Calculated properties

crystal & space group & case & functional & remark & highest phonon wavenumber at q = 0 (without LO–TO splitting) [cm-1] & measured \\
\hline
orthorhombic AgCNS & #58 & biaxially strained by +1.5% in the (001) plane, cell otherwise fixed & DFT (PBEsol) & without LO-TO splitting & 2148 & unstrained AgCNS (C2/c): highest zone-centre phonon = 2150 cm⁻¹ (powder, Raman) \\